Computed values

Within DFT-LDA, the chromium phosphide(112̄0) surface in No. 194 (film 9.1 angstroms in thickness) (remark: doubtful) is found to have a calculated band gap Eg of 0.00 eV. In the lab, bulk Si (diamond cubic, Fd-3m) shows a band gap of 1.1 eV. the β-tin silicon(001) surface (film 16.5 angstroms in thickness) was studied in r2SCAN meta-GGA, where its calculated band gap Eg equals 0.00 eV. Experiment gives Ga0.75Al0.25As (alloy, F-43m) a band gap of 1.81 eV (film, 300 K, direct, reflectivity). Within HSE06+D3(BJ), the (11-20) surface of Ga3AlAs4 in P3m1 (4.0 Å film) is found to have a calculated band gap Eg of 2.54 eV. Within DFT-LDA, the (110) surface of CaBrCl in P2/m (7.1 Å film) is found to have a calculated band gap Eg of 4.51 eV. CoCuSn₂ in No. 164 was studied in r2SCAN meta-GGA, where its calculated band gap Eg equals 0.00 eV. Within GGA-PBE, the Ag₂PdSn(100) surface in No. 59 (film 9.3 angstroms in thickness) is found to have a calculated band gap Eg of 0.00 eV. In the lab, LaGaO3 (Pnma) shows a band gap of 4.4 eV. Within PBEsol+D3, rhombohedral lanthanum gallate is found to have a calculated band gap Eg of 3.61 eV. Measurements on bulk In3PAs2 (alloy, F-43m) find a band gap of 0.7 eV (0 K, transmission edge and photoluminescence). the In₃PAs₂(010) surface in No. 44 (film 6.3 angstroms in thickness) was studied in HSE06 hybrid DFT, where its calculated band gap Eg equals 1.06 eV. As measured, Mg0.5Zn0.5O (alloy, P63mc) has a band gap of 4.5 eV (film). Within HSE06+D3(BJ), the ordered Mg₀.₅Zn₀.₅O(101̄0) surface in No. 166 (film 3.5 angstroms in thickness) is found to have a calculated band gap Eg of 2.92 eV. Ga₆P₃Sb₂As in No. 6 was studied in GGA-PBEsol (remark: doubtful: the gap is so narrow that the bands may be crossed or inverted), where its calculated band gap Eg equals 0.14 eV. Within HSE06@PBE, Sr2CN2Cl2 in C2/m is found to have a calculated band gap Eg of 5.52 eV. the Al₃AsSb₂(010) surface in No. 44 (film 6.3 angstroms in thickness) was studied in PBE0@PBE, where its calculated band gap Eg equals 1.27 eV. The (010) surface of SnSiO4 in Pc (10.7 Å film) was studied in HSE06@PBE, where its calculated band gap Eg equals 4.51 eV. Experiment gives bulk PtCoO2 (delafossite 3R, R-3m) a band gap of 0 eV (metallic, no gap). the delafossite PtCoO₂(112̄0) surface (film 5.6 angstroms in thickness) was studied in PBE+U, where its calculated band gap Eg equals 0.00 eV. Within DFT-LDA, Zr₆FeTeS in No. 174 is found to have a calculated band gap Eg of 0.00 eV. A film, in (001) orientation, of copper (~7 Å thick, outermost Cu replaced by Sn) was studied in GGA-PBEsol, where its calculated band gap Eg equals 0.00 eV. Within PBE+D3, the antifluorite potassium selenide(111) surface (film 17.2 angstroms in thickness) is found to have a calculated band gap Eg of 2.17 eV. The (10-10) surface of NaBaP in P-62m (6.8 Å film) was studied in r²SCAN+D3(BJ)-ATM, where its calculated band gap Eg equals 0.81 eV. Within DFT-LDA, the CdHg₂Te₃(112̄0) surface in No. 156 (film 9.2 angstroms in thickness) is found to have a calculated band gap Eg of 1.04 eV. In₂GaAs₃ in No. 156 was studied in HSE06+D3(BJ), where its calculated band gap Eg equals 0.41 eV. When bulk KFe2As2 (I4/mmm) is measured, the band gap is 0 eV (a metal, no gap). the KFe₂As₂(101) surface in No. 139 (film 3.6 angstroms in thickness) was studied in DFT-LDA, where its calculated band gap Eg equals 0.00 eV. the Ge₂Si(112̄0) surface in No. 156 (7.9 Å thick hydrogen-passivated film) was studied in GGA-PBE, where its calculated band gap Eg equals 1.22 eV. Within B3LYP, ordered Ba₀.₅Sr₀.₅Zr₀.₅Ti₀.₅O₃ in No. 216 is found to have a calculated band gap Eg of 4.28 eV. Within optB88-vdW, a film, in (010) orientation, of Cu₂Al₃ (~9 Å thick ({331} of the parent cubic lattice)) is found to have a calculated band gap Eg of 0.00 eV. the BaTeS₂(100) surface in No. 113 (film 3.6 angstroms in thickness) was studied in GGA-PBE, where its calculated band gap Eg equals 0.93 eV. Experimentally, bulk Zr0.5Ti0.5O2 (alloy, Pbcn) has a band gap of 3.65 eV (diffuse reflectance at room temperature). the ordered Zr₀.₅Ti₀.₅O₂(001) surface in No. 4 (film 10.3 angstroms in thickness) was studied in GGA-PBE, where its calculated band gap Eg equals 2.64 eV. An atomically thin sheet of Ga₆TeSe₂S₃ was studied in HSE06@PBE, where its calculated band gap Eg equals 2.57 eV. Within r²SCAN+rVV10, lead bromide in No. 62 is found to have a calculated band gap Eg of 2.84 eV. Within WC, the ordered Cs₀.₅K₀.₅F(110) surface in No. 123 (film 11.4 angstroms in thickness) is found to have a calculated band gap Eg of 4.81 eV. Within PBE+D3(BJ), the ordered Hg₀.₅Zn₀.₅Te(112̄0) surface in No. 160 (film 8.9 angstroms in thickness) is found to have a calculated band gap Eg of 1.14 eV. Experimentally, bulk ZnSb (orthorhombic, Pbca) has a band gap of 0.56 eV (0 K). the orthorhombic zinc monoantimonide(010) surface in No. 61 (film 3.8 angstroms in thickness) was studied in PBE0@PBE, where its calculated band gap Eg equals 2.08 eV. Within PBEsol+D3(BJ), a film, in (100) orientation, of gallium oxide (~12 Å thick, outermost Ga replaced by Al) is found to have a calculated band gap Eg of 2.56 eV.